| Compound | Space group | Case | experiment | Theory | Remark | Result |
|---|---|---|---|---|---|---|
| Sc3Te2Se2 | C2/m | - | - | DFT-r2SCAN | - | a 13.08 angstrom; cell parameter along the b axis 3.927 angstrom; lattice parameter c 7.020 angstrom; ρ 5.109 g/cc; ⟨d_NN⟩ 2.785 angstrom; lattice angle β of the conventional cell 98.93 degrees |
| Mg3CuO4 | R-3m | - | - | DFT-PBEsol | - | density of states within about 0.4 eV of the Fermi energy 0.332 states/eV per atom; spin polarization around the Fermi energy -92.65 %; max. atomic spin moment m_s 0.608 μ_B |
| tetragonal Al8Ge | I4/mmm, No. 139 | - | - | DFT-PBEsol | without LO-TO splitting | top zone-centre optical mode 285 cm⁻¹ |
| tetragonal GaNi2Mg | P42/mmc, No. 131 | - | - | DFT-r2SCAN | - | mean atomic volume 12.7 Å3/atom |
| tetragonal Pd2Y2O5 | P42/m, No. 84 | - | - | PET-OMat-S (machine-learned potential) | without LO-TO splitting | top zone-centre optical mode 581 cm⁻¹ |
| orthorhombic GaAlZn2Y | Pmm2, No. 25 | - | - | PET-OMat-S (machine-learned potential) | - | ΔE vs. Pma2 order -0.727 meV atom⁻¹ |
| cubic AlAgNiTi | F-43m, No. 216 | - | - | r²SCAN+rVV10 | - | density of states within about 0.2 eV of the Fermi energy 0.514 states/eV per atom; average Fermi velocity 2.338 10⁵ m/s |
| orthorhombic FeB2 (iron diboride) | Pmmn, No. 59 | - | - | RPA@PBEsol | doubtful: it includes the strain energy of another functional's geometry | E_form -0.17 eV/atom |
| CaZrNb2O8 | I-4m2 | +4.5% shear strain between [110] and [001] | - | DFT-PBEsol | - | calculated minimum direct band gap 3.216 eV |
| rhombohedral CS14 | R-3m, No. 166 | at 6 GPa | CS14 (R-3m) at ambient pressure: volume 25.30 Å³/atom (diffraction) | PBEsol+D3(BJ) | - | mean atomic volume 18.3 Å3/atom |
| monoclinic V2CaSrO7 | C2, No. 5 | - | - | DFT-r2SCAN | - | E_form -3.01 eV/atom |
| triclinic SiH3F2NOS | P-1, No. 2 | at 0.5 GPa | - | PET-MAD-S 1.6+D3(BJ) (machine-learned potential) | - | mean atomic volume 12.7 Å3/atom |